Computed values

r2SCAN predicts that CaLaGaSi (Amm2, no. 38) has a speed of sound (shear waves, polycrystal) of 2.899 km s⁻¹ and a θ_D from the mean sound velocity of 322.6 K. MACE-MPA-0 (machine-learned potential) gives RhAl5Ir3 (Imm2, no. 44) a mean atomic volume of 14.2 Å3/atom. rev-vdW-DF2 gives NbV2Se4Te2 (P3m1) (on the lattice of NbMo2Se4Te2) a magnetization M of 0.27 μB/atom. GFN1-xTB (tight binding) predicts that ordered WPtS1.5Se2.5 (Pm, no. 6) (remark: doubtful: it relaxed to a cell whose proportions differ from the given one's by over 8%) has a density of electronic states g(E) within roughly 0.4 eV on either side of the Fermi level of 0.301 states/eV per atom. HSE06 gives ordered Rb0.5Na0.5BaP (P-4m2, no. 115) a calculated direct gap E_g,dir of 1.697 eV, a G_H of 10.42 GPa, a VRH-averaged elastic modulus E of 27.68 GPa, an elastic modulus C11 of 41.87 GPa, an elastic modulus C12 of 25.25 GPa and an elastic modulus C13 of 13.93 GPa. HSE06 gives La2PdAuAg4 (P1, no. 1) a calculated band gap of 0.00 eV. GAM gives CuMn3Ag2 (Pm, no. 6) (remark: doubtful: it includes the strain energy of another functional's geometry) an enthalpy of formation of 0.18 eV per atom. vdW-DF predicts that NbW2S5Te (Cm, no. 8) (remark: doubtful: it includes the strain energy of another functional's geometry) has an enthalpy of formation of -0.91 eV per atom. PBEsol gives TaTiW2Co8 (P3m1, no. 156) an elastic modulus C33 of 492.0 GPa, an elastic modulus C44 of 83.13 GPa, a polycrystalline Poisson's ratio ν (Hill average) of 0.315, a polycrystalline P-wave velocity of 5.958 km s⁻¹, a speed of sound (shear waves, polycrystal) of 3.099 km s⁻¹ and a θ_D from the mean sound velocity of 453.9 K. EAM (force field) gives W3Mo3Pt2 (P-4m2) (remark: without LO-TO splitting) an ω_max(Γ) of 181 cm⁻¹. PBEsol+U gives GdPd2Si2 (I4/mmm, no. 139) (uniaxial strain ∥ [001]: -1.5%) a density of electronic states g(E) within roughly 0.2 eV on either side of the Fermi level of 0.479 states/eV per atom, a spin polarization P close to the Fermi level of -7.43 % and a maximum site-projected spin moment of 6.907 μ_B. HSE06+D3 predicts that C5H4N2O3S2 (P-1, no. 2) has a maximum distance from N to its first-shell neighbors of 1.024 Å. SCAN+rVV10 gives CsGeS3 (P-1, no. 2) (remark: doubtful: it includes the strain energy of another functional's geometry) an enthalpy of formation of -0.84 eV per atom. GFN1-xTB (tight binding) gives ordered In0.8Al0.2P0.8Sb0.2 (Imm2, no. 44) a mean atomic volume of 26.4 Å3/atom. PBE0 gives wurtzite InN (P63mc) (+0.75% biaxial strain in the (0001) plane) (remark: doubtful: the step to a band edge, which was taken from another method's bands, may not hold here) a calculated direct gap E_g,dir of 1.203 eV. As measured, unstrained InN (P63mc) has a band gap of 0.7 eV (approximate). r2SCAN predicts that Hf2Nb3Te4 (Cm, no. 8) has a density of electronic states g(E) within roughly 0.2 eV on either side of the Fermi level of 0.392 states/eV per atom. HSE06 predicts that La6GePb2 (Amm2) has an enthalpy of formation of -0.67 eV per atom. PET-OMAD-S (machine-learned potential) gives Pb3CdSnTe5 (R3m, no. 160) ((0001)-plane biaxial strain: +0.8%) an E_strained − E_unstrained of 0.598 meV per atom and a mean in-plane stress σ_∥ (positive = tensile) of 0.381 GPa. PBEsol gives Fe3Sn (P63/mmc) a magnetization M of 1.63 μB/atom. Experimentally, Fe3Sn (P63/mmc) has a net moment of 1.7 μB/atom (at 2 K, by SQUID magnetometry, on a single crystal). r²SCAN+D3(BJ) gives ZrVS2Se2 (P-6m2, no. 187) a density of electronic states g(E) within roughly 0.2 eV on either side of the Fermi level of 0.195 states/eV per atom, a spin polarization P close to the Fermi level of 58.42 %, a G_H of 18.45 GPa, a VRH-averaged elastic modulus E of 48.54 GPa, an elastic modulus C11 of 125.7 GPa and an elastic modulus C12 of 40.35 GPa. r2SCAN gives MgMn2SSe2 (Imm2, no. 44) (remark: not the ground state) a magnetization M of 1.67 μB/atom. r2SCAN gives Zn2SnTe4 (I-42m) an enthalpy of formation of -0.39 eV per atom. LDA (VWN) predicts that MgPb3S2SeTe (I4mm) (-0.8% uniaxial strain along [110]) has a calculated direct gap E_g,dir of 0.667 eV. SOGGA predicts that Mn2PtIn (F-43m, no. 216) has a mean atomic volume of 15.2 Å3/atom.